Calculated properties

Q: What does HSEsol give for wurtzite AlN?
A: The static k value is 8.1.
In experiments on it, the static permittivity is 9.14 (wurtzite, average).

Q: What does r²SCAN+D4, with PBEsol+U's ε∞ give for 6H-B phase of Ba₃NiSb₂O₉?
A: The static k value is 18.2.
In the lab, Ba3NiSb2O9 (P63/mmc) shows a static permittivity of 14 (ceramic, at 7.8 GHz).

Q: What does r²SCAN+D3 give for rock salt PbSe [Fm3̄m, No. 225]?
A: The static k value is 219.0.
In the lab, it shows a static permittivity of 210 (298 K).

Task: estimate the r²SCAN+rVV10 result for InBr [Cmcm].
Answer: static k value 46.3
When InBr (Cmcm) is measured, the static permittivity is 34.7.

Q: What does r²SCAN+rVV10 give for C [Fd3̄m, No. 227]?
A: The static k value is 5.8.
Experiment gives it a static permittivity of 5.7 (roughly).

Q: What does revPBE give for cubic Na₂WO₄?
A: The static k value is 7.1.
In the lab, it shows a static permittivity of 5.6 (ceramic, microwave frequency).

Task: estimate the revPBE result for sphalerite (ZnS).
Answer: static k value 9.6
Experiment gives ZnS (F-43m) a static permittivity of 8.1 (zincblende).

Q: What does r²SCAN0 give for sphalerite-type CdTe?
A: The static k value is 9.7.
Experimentally, it has a static permittivity of 10.2 (zincblende, 300 K).

Q: What does r²SCAN+rVV10 give for layered perovskite Nd₂Ti₂O₇?
A: The static k value is 35.4.
Experiment gives it a static permittivity of 36 (ceramic, microwave).

Q: What does LDA give for low-BaSi₂O₅?
A: The static k value is 7.8.
Measurements on it find a static permittivity of 6.7 (polycrystal, 92% dense, Hakki-Coleman resonator).

Task: estimate the PBEsol+U result for wolframite-type MnWO₄ (remark: on the crystal relaxed again in that, with a U of 3.9 eV on Mn and 6.2 eV on W).
Answer: static k value 16.2
In the lab, it shows a static permittivity of 16.5 (298 K, component 33, at 5 to 500 kHz).

Q: What does PBE+D3 give for olivine LiFePO₄ (remark: D3 may have made this false)?
A: The static k value is 9.9.

Task: estimate the r²SCAN+D3 result for tetragonal AgGaS₂.
Answer: static k value 8.9
In experiments on AgGaS2 (I-42d), the static permittivity is 8.41 (average over crystal directions).

Q: What does r²SCANh give for rock-salt LiCl [Fm-3m]?
A: The static k value is 12.3.
Experiment gives it a static permittivity of 12 (NaCl type, infrared reflectivity oscillator fit).

Q: What does r²SCAN+rVV10, with HSE06's ε∞ give for LiMnPO₄ [Pnma, No. 62]?
A: The static k value is 8.8.

Task: estimate the PBE0 result for MgTe₂O₅ [Pbcn, No. 60].
Answer: static k value 14.0
In experiments on it, the static permittivity is 10.5 (ceramic, at 5.3 GHz).

Q: What does r²SCAN, with HSE06's ε∞ give for BaSm₂CuO₅ [Pnma, No. 62]?
A: The static k value is 19.0.
Experiment gives BaSm2CuO5 (Pnma) a static permittivity of 16.5 (ceramic, microwave frequency).

Q: What does r²SCAN+rVV10 give for wakefieldite (YVO₄)?
A: The static k value is 10.9.
In experiments on it, the static permittivity is 9.9 (polycrystal, microwave dielectric measurement).

Task: estimate the revPBE result for cubic BaSnO₃.
Answer: static k value 26.5
In experiments on it, the static permittivity is 18 (298 K, at 2.5 MHz).

Q: What does HSE06+D3 give for Li2SO4·H2O [P21]?
A: The static k value is 5.7.
In experiments on it, the static permittivity is 6.5 (298 K, component 33).

Task: estimate the RPBE result for calcite-type MgCO₃.
Answer: static k value 7.8
As measured, it has a static permittivity of 8.1 (291 K, at 0.2 MHz).

Task: estimate the BLYP result for alpha-SnSe (remark: it relaxed far from the starting structure).
Answer: static k value 14.8
Experiment gives it a static permittivity of 45 (orthorhombic, distorted NaCl).

Q: What does revPBE+D3 give for ZnAl2O4 spinel [Fd-3m]?
A: The static k value is 9.0.
Measurements on it find a static permittivity of 8.5 (spinel, ceramic, microwave frequency).

Task: estimate the r²SCAN+D3 result for zinc blende ZnSe [F4̄3m, No. 216].
Answer: static k value 9.3
As measured, it has a static permittivity of 9.2 (300 K).